Calculated properties

Formula	Symmetry	Case	Method	Remark	Result	experimental value
tetragonal TlPb2F5	I4/mcm	-	r²SCAN	-	crystal density 7.92 g/cm³; signed distance to the hull of all other phases (positive above) 89 meV/atom; cohesive energy 3.81 eV atom⁻¹	-
tetragonal YbMn2Si2	I4/mmm	-	r²SCAN	-	crystal density 6.74 g/cm³; signed distance to the hull of all other phases (positive above) -65 meV/atom; cohesive energy 4.14 eV atom⁻¹; DOS at the Fermi level 0.56 per eV per atom	-
Ni8PbBi	Cm	-	a learned potential, on a structure that the potential relaxed and DFT didn't	-	volume of the MLFF-optimized structure without DFT optimization 14.55 Å3/atom; E_f (MLIP energy and geometry, not DFT-relaxed) 0.068 eV atom⁻¹; MLIP energy above competing phases (MLIP-relaxed structure, no DFT relaxation) 73 meV/atom	-
orthorhombic FeAsO4	Pmn2_1	-	r2SCAN+U	-	maximum on-site magnetic moment 3.99 Bohr magnetons; volume magnetization μ_0M 0.00 T; energy advantage of parallel spin alignment over the best alternative arrangement -67.4 meV per magnetic atom	FeAsO4 (P21/c): ordered moment 4.01 μB (for Fe, 4.2 K, time-of-flight neutron powder diffraction)
monoclinic Na3LiGe2O6	P2_1	-	r²SCAN	-	computed E_g 3.89 eV	-
hexagonal LuIr3Be2	P6/mmm	-	PBE	-	rigidity modulus 77.4 GPa; modulus of elasticity in tension 204 GPa	-
ThIrPdPt	Pmmm	-	r²SCAN	-	average volume per atom 18.2 Å3/atom	-
trigonal LiGaI3	P-31m	-	r2SCAN+rVV10	-	average volume per atom 34.4 Å3/atom	LiGaI3 (P21/m): volume 34.32 Å³/atom (diffraction)
monoclinic Cs2SrSn4	P2_1/m	temperature: 300, doping: 20	r2SCAN's bands with HSE06's correction to the gap (with spin-orbit coupling)	-	computed bandgap including spin-orbit coupling (negative if the bands overlap) 1.18 eV	-
Na3O(CN)	R3m	-	HSE06	-	computed E_g 4.48 eV	-
MnF3	P4/mbm	-	r2SCAN+U	-	net spin moment 1.00 μB per atom	-
trigonal NaNb2S4	P3m1	-	r2SCAN+rVV10	the magnetic order is undecided	net spin moment 0.00 μB per atom	-
cubic LiPt2P	Fm-3m	-	r²SCAN	-	average volume per atom 13.3 Å3/atom	-
AuCd	P63/mmc	-	r²SCAN	-	average volume per atom 18.9 Å3/atom	AuCd (Pm-3m): volume 18.30 Å³/atom (diffraction)
tetragonal Pt2ThO4	I4_1/a	-	HSE06	-	computed E_g^dir 1.91 eV	-
Fe3O2Br5	Imm2	-	PBE+U	-	heat of formation -0.86 eV atom⁻¹	-